Computed values

* CoLu₆Ni₄Rh (I4/mmm, No. 139): MACE-MPA-0 (machine-learned potential) bulk elastic modulus 98 GPa
* alpha-silver gallium oxide (R3̄m, No. 166): r²SCAN bulk elastic modulus 160 GPa; vs experiment: bulk modulus 169 GPa (3-layer polytype, powder, synchrotron XRD to 9.7 GPa)